Calculated properties

According to r2SCAN meta-GGA, Ge31Si in P-42m has a ΔEf of 0.00 eV per atom. At the r2SCAN+rVV10 level, orthorhombic HfIn₂ZnN₄ in No. 31 shows a ΔEf of -0.63 eV per atom. As measured, GaN (P63mc) has a formation enthalpy of -130 kJ/mol, or -0.67 eV per atom (a quantity whose measured values have been debated). According to HSE06 hybrid DFT, cubic gallium mononitride (GaN) in No. 223 has a ΔEf of -0.41 eV per atom. According to r2SCAN meta-GGA, rhombohedral Fe₁₀Ta₇HfSb₈ in No. 160 has a ΔEf of -0.08 eV per atom. According to r2SCAN meta-GGA, ZnAl2ZrN4 in Pc has a ΔEf of -1.32 eV per atom. At the r2SCAN meta-GGA level, monoclinic Al₆Ni₅O₁₄ in No. 12 shows a ΔEf of -2.43 eV per atom. According to HSE06 hybrid DFT, La3Au3BiSb3 in C2 has a ΔEf of -1.06 eV per atom. At the r2SCAN+rVV10 level, tetragonal BaLi₂SiTe₄ in No. 121 shows a ΔEf of -1.05 eV per atom. At the r2SCAN meta-GGA level, V5S8 in C2/m shows a ΔEf of -1.20 eV per atom. Experimentally, AlAs (F-43m) has a formation enthalpy of -27.8 kcal/mol (298 K). At the DFT (PBEsol) level, zinc-blende AlAs in F-43m shows a ΔEf of -0.44 eV per atom. At the r2SCAN+U level, trigonal Mo₂WO₆ in No. 150 shows a ΔEf of -2.08 eV per atom. When BaSO4 (Pnma) is measured, the formation enthalpy is -1473.2 kJ/mol (298 K). At the r2SCAN meta-GGA level, orthorhombic barium sulphate (BaSO₄) in No. 62 shows a ΔEf of -2.45 eV per atom. According to r2SCAN meta-GGA, rhombohedral Mg₂ScY in No. 166 has a ΔEf of 0.06 eV per atom. According to r2SCAN+rVV10, monoclinic BiAgBaSe₃ in No. 11 has a ΔEf of -1.03 eV per atom. According to rev-vdW-DF2, alpha-trifluoramine has a ΔEf of -0.53 eV per atom. According to r2SCAN meta-GGA, tetragonal W₄TaSiB₂ in No. 140 has a ΔEf of -0.36 eV per atom. According to r2SCAN meta-GGA, MnTi4(PO4)6 in R-3 has a ΔEf of -2.73 eV per atom. At the r2SCAN+rVV10 level, trigonal Zn₂NaKAs₂ in No. 164 shows a ΔEf of -0.56 eV per atom. According to r2SCAN meta-GGA, monoclinic YSiHBrF₃ in No. 6 has a ΔEf of -2.65 eV per atom. At the r2SCAN+D4 level, ZnPt2Te2 in R-3m shows a ΔEf of -0.31 eV per atom. According to r2SCAN meta-GGA, orthorhombic NbAl₂LiN₄ in No. 31 has a ΔEf of -1.30 eV per atom. At the r2SCAN meta-GGA level, rhombohedral Al₃Be₁₇Co₄ in No. 160 shows a ΔEf of -0.18 eV per atom. According to r2SCAN+rVV10, tetragonal Hg₂PoF₅ in No. 92 has a ΔEf of -1.74 eV per atom. At the r2SCAN+rVV10 level, trigonal In₄C₆Te₅ in No. 156 shows a ΔEf of -0.23 eV per atom. According to rev-vdW-DF2, BF3 in P63/m has a ΔEf of -2.85 eV per atom. According to r2SCAN+U, monoclinic Mn₉Sm₇O₂₈ in No. 6 has a ΔEf of -2.71 eV per atom. According to r2SCAN meta-GGA, HfTaWB2 in P4/mbm has a ΔEf of -0.70 eV per atom. At the r2SCAN+rVV10 level, rhombohedral CdGeTe₂ in No. 160 shows a ΔEf of -0.08 eV per atom. According to r2SCAN meta-GGA, orthorhombic W₂HfN₄ in No. 58 has a ΔEf of -1.10 eV per atom. At the r2SCAN meta-GGA level, tetragonal CdNdPO in No. 129 shows a ΔEf of -1.89 eV per atom. At the DFT (PBEsol) level, trigonal In₅Cd₃Ac₄ in No. 156 shows a ΔEf of -0.48 eV per atom. In experiments on Sb2O3 (Fd-3m), the formation enthalpy is -344.3 kcal/mol for Sb4O6 (senarmontite, 298 K). At the r2SCAN meta-GGA level, Sb2O3 in Fd-3m shows a ΔEf of -1.41 eV per atom.